At the PBEsol level, zinc-blende CuCl (space group F-43m) (-2% uniaxial strain along [001]) shows a computed E<sub>gap</sub> of 0.5 eV. When unstrained CuCl (F-43m) is measured, the band gap is 3.4 eV (direct).
According to PBE0@PBE, MgZn3O4 (space group I-42m) (+1.2% biaxial strain in the (001) plane) has a computed E<sub>gap</sub> of 3.8 eV. As measured, MgZn3O4 (alloy, P63mc) has a band gap of 3.83 eV (film, optical absorption).
At the GFN1-xTB (tight binding) level, B<sub>8</sub>N<sub>7</sub>P (space group Cm) (-0.8% axial strain in the [100] direction) shows a computed E<sub>gap</sub> of 3.6 eV.
According to PBE, MnNaK<sub>2</sub>F<sub>6</sub> (space group I4/mmm) has a computed E<sub>gap</sub> of 0.6 eV.
At the GFN1-xTB (tight binding) level, MoWSe<sub>4</sub> (space group Pmma) (-0.5% biaxial strain parallel to (001)) shows a computed E<sub>gap</sub> of 1.2 eV. When Mo0.5W0.5Se2 (monolayer, P63/mmc) is measured, the optical gap is 1.57 eV (monolayer, 300 K, photoluminescence).
At the revPBE level, SnO<sub>2</sub> (space group P4<sub>2</sub>/nmc) shows a computed E<sub>gap</sub> of 0.8 eV. As measured, SnO2 (tetragonal) has a band gap of 3.6 eV (bulk value).
According to BLYP, Y<sub>2</sub>PICl<sub>2</sub> (space group Pmmm) has a computed E<sub>gap</sub> of 0.0 eV.
At the HSE06+D3(BJ) level, InAlPAs (space group R3m) (+4.5% shear strain between [1-100] and [0001]) shows a computed E<sub>gap</sub> of 1.4 eV.
At the PBE0@PBE level, GeC<sub>3</sub>O<sub>8</sub> (space group C2) shows a computed E<sub>gap</sub> of 7.1 eV.
At the LDA level, GaB<sub>3</sub>As<sub>2</sub>Sb<sub>2</sub> (space group P3m1) shows a computed E<sub>gap</sub> of 0.0 eV.
At the PBE level, NiPtIr<sub>2</sub>Si<sub>4</sub> (space group Pm) (+2.4% axial strain in the [100] direction) shows a computed E<sub>gap</sub> of 0.0 eV.
At the HSE06 level, wurtzite InAs (space group P63mc) shows a computed E<sub>gap</sub> of 0.4 eV. Experimentally, InAs (wurtzite, P63mc) has a band gap of 0.48 eV (nanostructure, 10 K, polarized photocurrent spectroscopy).
According to rev-vdW-DF2, VW<sub>3</sub>Se<sub>4</sub>Te<sub>4</sub> (space group P3m1) has a computed E<sub>gap</sub> of 0.0 eV.
According to PBEsol, PbSrZrSnO6 (space group P4/mmm) (on the lattice of BaSrZrSnO6) has a computed E<sub>gap</sub> of 1.8 eV.
At the GW (G0W0 from PBE) level, rhombohedral BaTiO3 (space group R3m) shows a computed E<sub>gap</sub> of 4.3 eV. As measured, BaTiO3 (P4mm) has a band gap of 3.1 eV (undoped, approximate).
According to PBE, Ni<sub>2</sub>IrFe (space group Pmm2) (+1.5% axial strain in the [010] direction) has a computed E<sub>gap</sub> of 0.0 eV.
According to PBE, CdAgMg<sub>2</sub> (space group Fm-3m) (at p = 4 GPa) has a computed E<sub>gap</sub> of 0.0 eV.
According to MS2, PtSb<sub>4</sub> (space group Ccce) (using the PtPb<sub>4</sub> cell parameters) has a computed E<sub>gap</sub> of 0.0 eV.
According to PBE+D3, LiOH (space group P4/nmm) has a computed E<sub>gap</sub> of 4.2 eV.
At the HSE03 level, HfPtS2Se2 (space group P2/m) (+2.25% shear strain between [001] and [010]) shows a computed E<sub>gap</sub> of 0.9 eV.
At the B3PW91 level, ScInN2 (space group Pmn21) (+1.6% uniaxial strain along [001]) shows a computed E<sub>gap</sub> of 2.8 eV.
At the HSE06 level, S (space group P3<sub>2</sub>21) (at p = 1 GPa) shows a computed E<sub>gap</sub> of 2.6 eV. Measurements on S (Fddd) at ambient pressure find a band gap of 2.6 eV (300 K).
At the PBEsol level, SnMg<sub>2</sub>GeO<sub>6</sub> (space group R3) (using the Mg<sub>2</sub>TiGeO<sub>6</sub> cell parameters) shows a computed E<sub>gap</sub> of 3.6 eV.
At the HSE06@PBE level, InGaPAs (space group C2) (I212121 order) shows a computed E<sub>gap</sub> of 0.9 eV.